Calculated properties

With DFT-PBEsol, we obtain for YPt2Sn (P63/mmc) an average DOS within approximately ±0.2 eV of the Fermi level of 0.441 states/eV per atom.
With DFT (r2SCAN), we obtain for rhombohedral Sc4PtInAlGa (R3m) a ρ of 6.180 g/cm^3, an average nearest-neighbor distance of 2.800 Å, a lattice constant a of 4.774 Å, a unit-cell edge length c of 23.95 Å and a mean distance d_avg of the 14 nearest atoms from the In site of 3.170 Å.
With DFT (r2SCAN), we obtain for orthorhombic Ge2Si3 (Imma) (-1% biaxial strain in the (010) plane) a m_e* of 0.22 m₀.
With MS-PBEl, we obtain for CrGeO3 (Pmma) (no spin) an average DOS within approximately ±0.2 eV of the Fermi level of 0.499 states/eV per atom.
With hybrid DFT (HSE06), we obtain for ZrHf2S (Cmcm) a calculated band gap of 0.00 eV.
With hybrid DFT (HSE06), we obtain for hexagonal UFe3B2 (P6/mmm) a volume of 10.2 Å³/atom. Experiment gives it a volume of 11.04 Å³/atom (diffraction).
Calculations on HfNbVTe6 (P3m1) with hybrid DFT (HSE06) yield a largest single-site spin moment (m_max) of 1.919 Bohr magnetons.
With r2SCAN+D3(BJ), we obtain for OBr2 (I41/amd) (at 0.5 GPa) a lattice constant a of 7.800 Å, a unit-cell edge length c of 9.039 Å, a ρ of 4.246 g/cm^3, an average nearest-neighbor distance of 1.889 Å and a mean radius of the first coordination shell around the bromine site of 1.889 Å.
Calculations on orthorhombic BaCa2Sn (Cmcm) with DFT-PBEsol yield a volume of 38.2 Å³/atom.
With DFT (r2SCAN), we obtain for triclinic Cu2InAlS2Se2 (P1) a formation energy per atom of -0.73 eV/atom.
Calculations on cubic Sc2Zr2O7 (Fd-3m) with DFT-PBEsol yield a formation energy per atom of -3.36 eV/atom.
Calculations on tetragonal LiLa2AgO2Te2 (P-4m2) with DFT (r2SCAN) yield an orientationally averaged effective hole mass (harmonic average) of 0.465 m₀.